* tetragonal HfPd₅In₄ in P4/mmm, (1 1 0) face, thickness t = 7.0 Å: HISS calculated band-gap energy 0.00 eV
* hexagonal CrRh₂ in P6̄2m: DFT-HSE06 calculated band-gap energy 0.00 eV
* YRuO3 in Pnma, (001) surface, 5.1 Å film: DFT-HSE06 calculated band-gap energy 1.79 eV [expt.: bulk YRuO3 (Pnma): band gap = 0.07 eV (temperature dependence of resistivity)]
* monoclinic ScIrO₄ in P2₁/c: DFT-HSE06 calculated band-gap energy 0.00 eV
* half-Heusler TaCoSn, (1 1 0) face, thickness t = 6.2 Å: DFT-r2SCAN calculated band-gap energy 0.00 eV
* L12 CrPt₃, (3 1 1) face, thickness t = 5.8 Å: HISS calculated band-gap energy 0.00 eV
* orthorhombic Rb₃TaSe₃Te in Cmc2₁: DFT-HSE06 calculated band-gap energy 2.71 eV
* monoclinic Fe₂Pt₂Pd₅ in C2/m, (0 0 1) face, thickness t = 7.8 Å: DFT-HSE06 calculated band-gap energy 0.00 eV
* rhombohedral Au₃Al₂ in R3̄m, (0001) face, thickness t = 10.3 Å: HISS calculated band-gap energy 0.00 eV
* Ga2BN3 in Imm2, (100) surface, 4.4 Å film: DFT-r2SCAN calculated band-gap energy 1.44 eV
* rhombohedral KAcSeTe in R3m, (112̄0) face, thickness t = 4.6 Å: HSE12 calculated band-gap energy 3.40 eV
* monoclinic La₈P₄Se₂S in C2/m: HSEsol calculated band-gap energy 0.00 eV